Task: estimate the revPBE result for MnO2 [I4/m, no. 87] (spins ferromagnetic).
Answer: largest on-site spin moment 2.470 μB
In the lab, MnO2 (rutile, P42/mnm) shows an ordered moment of 2.34 μB (for Mn, neutron scattering).

Task: estimate the SevenNet-l3i5 (machine-learned potential) result for GeSi7 [Pmm2].
Answer: G_Hill 46.13 GPa, polycrystalline Young's modulus (Hill) 118.0 GPa, Poisson's ratio (Voigt–Reuss–Hill average) 0.279, theoretical Vickers hardness (Hv, empirical model) 6.965 GPa, longitudinal wave velocity of the polycrystalline aggregate 7.481 km/s and polycrystalline transverse sound velocity 4.144 km/s